{"compound": "Zr3Si2", "space_group": "P4/mbm", "system": "(111) face", "method": "r2SCAN", "work function φ [eV]": 4.05}
{"compound": "K2NiF4-type AlNdCaO4", "space_group": "I4mm", "system": "(001) face", "method": "r2SCAN+rVV10", "remark": "may be polar", "specific surface energy [J m-2]": 1.56}
{"compound": "Hf3O3N2", "space_group": "Cmcm", "method": "DD-r2SCANH with spin-orbit coupling", "DD-r²SCANH direct–fundamental gap difference Eg,dir − Eg [eV]": 0.16}
{"compound": "Tc2ULa2", "space_group": "P4/mbm", "method": "r2SCAN+rVV10, with independent particles", "imaginary part of the film's refractive index at 193 nm": 2.44, "film n at 193 nm": 1.04, "film thickness required to reach an optical density of 3 at 193 nm [nm]": 46}
{"compound": "Tb2C2Te", "space_group": "C2/c", "method": "HSE06", "formation energy [eV/atom]": -0.85}
{"compound": "Ba2Hg", "space_group": "I4/mmm", "expt.": "volume 44.66 Å³/atom (diffraction)", "method": "vdW-DF3-opt2", "atomic volume [Å^3/atom]": 43.2}
{"compound": "Zn2PrGe2", "space_group": "I4/mmm", "method": "r2SCAN", "volumetric mass density [g cm⁻³]": 7.11, "formation energy ΔEcp relative to the most competing phases [meV/atom]": 43, "density of states at the Fermi energy [per eV per atom]": 0.37}
{"compound": "Zn2TeSe", "space_group": "P-4m2", "method": "HSEsol", "ε∞": 6.86, "frequency of the lowest-lying optic mode at the zone centre [1/cm]": 64, "highest phonon frequency at Γ with the non-analytical term correction [1/cm]": 233}
{"compound": "ZrNbBe2", "space_group": "Amm2", "method": "r2SCAN", "RMS Fermi velocity vF,rms [10⁵ m/s]": 2.94, "intraband plasma frequency for a-axis polarisation [eV]": 3.66, "plasma frequency for light polarized along b [eV]": 3.46, "c-axis plasma frequency [eV]": 3.31}
{"compound": "Ga2Ag2SeS3", "space_group": "C2", "system": "(001) face", "method": "r2SCAN", "specific surface energy [J m-2]": 0.42}
{"compound": "V3Ta2Si", "space_group": "P63/mmc", "method": "r2SCAN", "Fermi-surface variation of the superconducting energy gap Δ calculated with r2SCAN [%]": 36, "coherence length ξ of the defect-free superconductor calculated with the r2SCAN functional [nm]": 21, "clean-limit London penetration depth (r2SCAN) [nm]": 78, "λ⟨ω²⟩ [meV²]": 463.7, "Allen-Dynes logarithmic average frequency ωln calculated with the r2SCAN functional [meV]": 19.2}
{"compound": "Th2Zn17-type Al2Fe15Sm2", "method": "r2SCAN", "atomic volume [Å^3/atom]": 14.2}
{"compound": "Tl2Rh3S2", "space_group": "R-3m", "method": "r2SCAN+rVV10, from the Fermi surface", "direction-averaged plasma frequency [eV]": 3.00}
{"compound": "GaGe3C3N", "space_group": "Pm", "method": "r2SCAN", "atomic volume [Å^3/atom]": 11.8}
{"compound": "Sn2TeSe", "space_group": "Pm", "method": "r2SCAN+rVV10", "bulk modulus B [GPa]": 34}
{"compound": "Li3PdH2", "space_group": "P4/mmm", "method": "r2SCAN", "volumetric mass density [g cm⁻³]": 3.09, "formation energy ΔEcp relative to the most competing phases [meV/atom]": 123, "energy of cohesion [eV/atom]": 2.58, "density of states at the Fermi energy [per eV per atom]": 0.16}